Computed values

calcium cobalt arsenide CaCo2As2 [I4/mmm, no. 139] | DFT-r2SCAN | enthalpy of formation: -0.63 eV/atom
lanthanum cobalt arsenide LaCoAs3 [C2/m, no. 12], on the lattice of LaCoP3 | DFT-PBEsol | average DOS within approximately ±0.2 eV of the Fermi level: 0.544 states/eV per atom
bcc iron [Im-3m, no. 229], started as Fmmm | DFT-PBE | bulk modulus: 197 GPa; vs measured: bulk modulus = 160 GPa (approximate)
intermetallic IrPtCu9Al [Imm2, no. 44], -4.5% biaxial strain in the (001) plane | DFT-PBEsol | average DOS within approximately ±0.4 eV of the Fermi level: 0.394 states/eV per atom
Cl4 Li1 N4 Zr4 [R-3m, no. 166], +1.5% biaxial strain in the (0001) plane, other dimensions held | DFT (LDA) | average DOS within approximately ±0.4 eV of the Fermi level: 0.152 states/eV per atom
rubidium lithium rhodium chloride Rb2LiRhCl6 [P-3m1, no. 164] | DFT-PBEsol | enthalpy of formation: -1.52 eV/atom
zincblende indium(III) antimonide | DFT-r2SCAN | cell volume per atom: 35.3 Å^3/atom; vs measured: volume = 33.98 Å³/atom (diffraction)
Ag2 I1 P1 Pb1 [P3m1, no. 156] | rev-vdW-DF2 | conduction-band effective mass: 0.15 m₀